First-principles data

Task: estimate the PBEsol result for Pb2ErSbO6 [Fm-3m].
Answer: mean atomic volume 14 Å³/atom

Task: estimate the BEEF-vdW result for Mg2AgAlTe4 [I-42m] (-1% biaxial strain in the (100) plane).
Answer: mean atomic volume 33 Å³/atom

Task: estimate the HSEsol result for BiNi2GaO6 [R3] (-1.2% biaxial strain in the (11-20) plane).
Answer: mean atomic volume 10 Å³/atom

Task: estimate the PBEsol result for In2Ga2SbTe3 [Imm2].
Answer: mean atomic volume 26 Å³/atom

Q: What does r²SCAN give for InSnBi [Pnma] (+1% biaxial strain in the (010) plane)?
A: The mean atomic volume is 30 Å³/atom.

Task: estimate the r²SCAN result for TaSn2 [P6422].
Answer: mean atomic volume 21 Å³/atom
Measurements on TaSn2 (Fddd) find a volume of 22.04 Å³/atom (diffraction).

Q: What does HSE06 give for LaPtSbO6 [P312]?
A: The mean atomic volume is 14 Å³/atom.

Q: What does PBEsol give for InTe [Fm-3m] (+2% uniaxial strain along [110])?
A: The mean atomic volume is 29 Å³/atom.
Measurements on unstrained InTe (Fm-3m) find a volume of 29.22 Å³/atom (diffraction).

Q: What does TPSSh give for Cs2SnClBr5 [I4mm]?
A: The mean atomic volume is 39 Å³/atom.

Task: estimate the PET-OMat-S (machine-learned potential) result for MnAu8Cu2 [C2/m].
Answer: mean atomic volume 17 Å³/atom

Task: estimate the SevenNet-l3i5 (machine-learned potential) result for CdSnP2 [P-4m2].
Answer: mean atomic volume 26 Å³/atom

Q: What does r²SCAN give for Mg2AuZn3 [R-3m]?
A: The mean atomic volume is 17 Å³/atom.